PBEsol gives CuF (I4/mmm) a cell volume per atom of 11.6 Å³ per atom.

PBE gives LiScY6 (P-6m2) a cell volume per atom of 30.2 Å³ per atom.

WC predicts that Ruddlesden-Popper Sr2TiO4 (I4/mmm) (at 8 GPa) has a cell volume per atom of 12.8 Å³ per atom. Measurements on Sr2TiO4 (I4/mmm) at ambient pressure find a volume of 13.58 Å³/atom (diffraction).

PBEsol predicts that AuHg3 (Pm-3m) (remark: doubtful: the cell is unstable against strain in DFT) has an elastic stiffness constant C11 of 82.57 GPa, an elastic stiffness constant C12 of 71.40 GPa and an elastic stiffness constant C44 of -20.14 GPa.